Computed values

compound; symmetry; system; functional; remark; result; expt.
sodium lithium tantalum sulfide (NaLiTa2S4); #164; -; DFT-r2SCAN; -; hole effective mass (harmonic mean over directions) 0.574 m₀; -
TaAgNiCu; I-4m2; on the lattice of TaRhNiCu; DFT-r2SCAN; -; "Drude ħω_p (c-axis component) 2.634 eV; bulk resistivity × MFP, directional mean 15.03 10⁻¹⁶ Ω m²; (ρλ)_ab 13.09 10⁻¹⁶ Ω m²; bulk resistivity × MFP, c direction 21.36 10⁻¹⁶ Ω m²"; -
Ta4AsP3; #8; -; DFT-r2SCAN; -; formation energy per atom -0.92 eV/atom; -
indium arsenate; #88; -; DFT (LDA); -; me* 0.21 m₀; -
Al2PAs; #156; +2.4% equibiaxial strain in (0001); DFT-HSE06; -; "theoretical direct band gap 2.331 eV; energy relative to the unstrained structure 13.96 meV/atom; mean in-plane normal stress in the tension-positive convention 4.195 GPa"; -
calcium osmium ruthenium oxide (CaOsRuO6); #149; -; DFT-HSE06; doubtful; net magnetization 0.00 μB/atom; -
titanium gallium antimonide (Ti6GaSb); #200; -; DFT (LDA); -; formation energy per atom -0.40 eV/atom; -
Ca4AsSbO; #107; -; DFT-r2SCAN; -; cell volume per atom 24.3 Å³ per atom; -
2H-indium arsenide; -; ε_[0001] = -1.6%, uniaxial; DFT-r2SCAN; -; cell volume per atom 28.2 Å³ per atom; unstrained InAs (F-43m): volume = 27.79 Å³/atom (diffraction)
CaMnBr4Cl2; #5; -; r2SCAN+rVV10; -; net magnetization 0.38 μB/atom; -
HgSb2Se2Cl2; #12; +0.8% equibiaxial strain in (001); GW (G0W0 from PBE); -; theoretical direct band gap 1.728 eV; -
TiIrCu; Cmcm; -; DFT-r2SCAN; -; formation energy per atom -0.56 eV/atom; -